Within MS2, stannite-type Cu<sub>2</sub>ZnSnSe<sub>4</sub> is found to have a unit cell dimension a of 5.684 Å and a c-axis length of 11.384 Å. As measured, it has a = 5.681, c = 11.34 Å (stannite, 300 K).
Within OFR2, marcasite-type RuP2 (Pnnm) is found to have a volume of 14.5 Å³ per atom. Measurements on RuP2 (Pnnm) find a volume of 14.42 Å³/atom (diffraction).
Within PBE+D3, B2 TiFe is found to have an effective isotropic shear modulus μ of 108 GPa, a Young's modulus of a randomly oriented polycrystal of 275 GPa, a ν (polycrystalline) of 0.280, a stiffness matrix element C11 of 415 GPa, a stiffness matrix element C12 of 105 GPa and a stiffness matrix element C13 of 105 GPa. When it is measured, the C11 is 310 GPa (B2 (CsCl type), ultrasonic resonance and velocity) and the C12 is 86 GPa (B2 (CsCl type), ultrasonic resonance and velocity).
Within HSE06, CdCl2-type NiCl<sub>2</sub> (R-3m) (remark: in its own antiferromagnetic order) is found to have a magnetic moment per atom of 0.00 μB/atom.
Fe<sub>2</sub>P (P-62m) was studied in rVV10, where its effective isotropic shear modulus μ equals 87.5 GPa, its Young's modulus of a randomly oriented polycrystal equals 230 GPa, its ν (polycrystalline) equals 0.313, its stiffness matrix element C11 equals 312 GPa, its stiffness matrix element C12 equals 128 GPa and its stiffness matrix element C13 equals 167 GPa.
trirutile CoTa<sub>2</sub>O<sub>6</sub> was studied in PBE+D3 (remark: D3 may have made this false), where its unit cell dimension a equals 4.781 Å and its c-axis length equals 9.151 Å. In the lab, it shows a = 4.73, c = 9.16 Å (trirutile).
Within vdW-DF2, Na2Ti2As2O (I4/mmm) is found to have a calculated E<sub>g</sub> (direct) of 0.16 eV.
Within optB86b-vdW, Ba5Nb4O15 (P-3m1) is found to have a unit cell dimension a of 5.800 Å and a c-axis length of 11.781 Å. In the lab, Ba5Nb4O15 (P-3m1) shows a = 5.79, c = 11.75 Å (Ba5Ta4O15 type).
Within r2SCAN+rVV10, RbClO<sub>3</sub> (R3m) is found to have an energy required to separate the solid into free neutral atoms of 3.02 eV per atom.
Within GGA-PBEsol, chalcopyrite CuGaS2 (I-42d) is found to have a volume of 18.3 Å³ per atom. Experimentally, CuGaS2 (I-42d) has a volume of 18.72 Å³/atom (diffraction).
Within r2SCAN-L, Tl<sub>2</sub>Te<sub>3</sub> (Cc) is found to have a calculated bandgap energy of 0.64 eV. Experiment gives Tl2Te3 (C2/c) a band gap of 0.7 eV (single crystal, conductivity and Hall effect).
GaSb-I was studied in GGA-PBEsol, where its ω<sub>TO</sub>(Γ) equals 220 cm-1. In experiments on GaSb (F-43m), the zone-centre TO phonon is 223 cm⁻¹.
rock salt TbN was studied in B3LYP, where its unit cell dimension a equals 4.969 Å. In experiments on it, a = 4.933 Å (NaCl type).
Within r2SCAN0, BiPS4 (Ibca) is found to have a volume of 24.8 Å³ per atom. In experiments on it, the volume is 24.13 Å³/atom (diffraction).
Within r2SCAN0, TiOCl (Pmmn) (remark: in its own antiferromagnetic order) is found to have a magnetic moment per atom of 0.00 μB/atom.
K2Hg3Sn2S8 (Aea2) was studied in HSE06, where its volume equals 29.1 Å³ per atom. Experiment gives K2Hg3Sn2S8 (Aea2) a volume of 27.20 Å³/atom (293 K, diffraction).
Within revTPSS, cubic CsPbCl<sub>3</sub> is found to have a unit cell dimension a of 5.707 Å. In experiments on it, a = 5.605 Å (cubic).
perite (PbBiO<sub>2</sub>Cl) was studied in RPBE, where its volume equals 21.9 Å³ per atom. Experimentally, PbBiO2Cl (Cmcm) has a volume of 19.49 Å³/atom (diffraction).
Within MS2, CaMgSi (Pnma) is found to have a ΔH<sub>f</sub> of -0.45 eV per atom.
Within optB88-vdW, marcasite-type OsP<sub>2</sub> is found to have a calculated E<sub>g</sub> (direct) of 1.01 eV.
Within GGA-PBE, Bi2I4O13 (P212121) is found to have a calculated bandgap energy of 3.18 eV.
Li2In2GeS6 (Cc) (on the r2SCAN structure) was studied in r2SCAN0, where its calculated bandgap energy equals 4.05 eV. As measured, it has a band gap of 3.45 eV.
Within HSEsol, alunite (KAl<sub>3</sub>(SO<sub>4</sub>)<sub>2</sub>(OH)<sub>6</sub>) is found to have a unit cell dimension a of 6.947 Å and a c-axis length of 17.091 Å. Measurements on KAl3(SO4)2(OH)6 (R-3m) find a = 6.97, c = 17.27 Å (alunite).
rock salt LaN was studied in r2SCAN0, where its unit cell dimension a equals 5.293 Å. As measured, it has a = 5.295 Å (NaCl type).